Simulation summary

MACE-MPA-0 (machine-learned potential) run on Li7SbO6 in R3, no. 146 finished: volume = 9.6 Å³/atom; vs observed: volume = 9.05 Å³/atom (diffraction)
LAK run on Sc2InAlN4 in C2/m, no. 12, +1.6% axial strain in the [100] direction finished: calculated band gap = 2.28 eV